First-principles data

## W5Si3-type Cr5Si3, treated as non-magnetic
r²SCAN results
shear modulus of elasticity: 147 GPa
Young's modulus E: 369 GPa

## CsY2Te3 in #187
r2SCAN+rVV10 results
ρ: 5.40 g/cm³
signed distance to the hull of all other phases (positive above): 17 meV/atom
cohesive energy per atom: 4.45 eV per atom
density of states at the Fermi level: 0.36 per eV per atom

## Bi8Ge3O18 in #1
r²SCAN results
heat of formation: -1.48 eV per atom

## germanium monosulfide (GeS) in #198
r²SCAN results
volume per atom: 23.2 Å³ per atom
measured: GeS (Pnma): volume 20.48 Å³/atom (diffraction)

## Hf8Zr8C12F9(10-10) surface in #164, slab: large
RPBE results
energy of adsorption of CO (GGA-RPBE): -3.22 eV

## RbZn3GaS5 in #5
r²SCAN results
shear modulus of elasticity: 24 GPa
Young's modulus E: 61 GPa

## Cs2NaYBr6 in #87
r²SCAN results
heat of formation: -2.11 eV per atom

## DyGaO3 in Ia-3
HSE06 results
remark: 4f levels left out
calculated Eg^dir: 5.20 eV